- rhombohedral BeCd3S4 [R-3m]: DFT-PBEsol volume per atom 17.8 A^3/atom
- tetragonal Ag2Au2Cu [I4mm]: DFT-PBEsol volume per atom 15.7 A^3/atom
- orthorhombic Al2Se3 [Pna21]: DFT-r2SCAN volume per atom 22.0 A^3/atom; vs measured: Al2Se3 (Cc): volume = 24.63 Å³/atom (diffraction)
- orthorhombic In2O6Te [Cmce]: DFT-r2SCAN volume per atom 12.1 A^3/atom